First-principles data

According to PET-MAD-S 1.6 (machine-learned potential), NaAg2AlF6 (Fm-3m, No. 225) has a mean atomic volume of 12 Å3/atom.
According to HSE06 hybrid DFT, LaNi2Mg (R-3m, No. 166) has a mean atomic volume of 19 Å3/atom.
At the r2SCAN meta-GGA level, MgCu2SiSeTe3 (Cm) shows a mean atomic volume of 26 Å3/atom.
At the r2SCAN meta-GGA level, ordered Mg0.25Hg0.75S0.75Te0.25 (Pmn2_1, No. 31) shows a mean atomic volume of 27 Å3/atom.
At the DFT (PBEsol) level, BeZnCd2S2Se2 (Pm, No. 6) shows a mean atomic volume of 22 Å3/atom.
According to r2SCAN meta-GGA, TaNb5N6 (P-62m) has a mean atomic volume of 11 Å3/atom.
According to r2SCAN+D3(BJ), TiCu3 (Fm-3m, No. 225) has a mean atomic volume of 12 Å3/atom.
According to LDA+U, CuSc2O (R3m, No. 160) (biaxially strained by +3% in the (0001) plane) has a mean atomic volume of 14 Å3/atom.
At the DFT (PBEsol) level, KO8 (F222, No. 22) shows a mean atomic volume of 15 Å3/atom.
At the HISS level, Ta3Mo2 (R-3m, No. 166) shows a mean atomic volume of 17 Å3/atom.
According to HSE06 hybrid DFT, rock-salt ZrO (Fm-3m) has a mean atomic volume of 12 Å3/atom. Experiment gives it a volume of 12.33 Å³/atom (diffraction).
At the DFT (PBEsol) level, TiRhCoZn (F-43m, No. 216) (external pressure of 20 GPa) shows a mean atomic volume of 12 Å3/atom.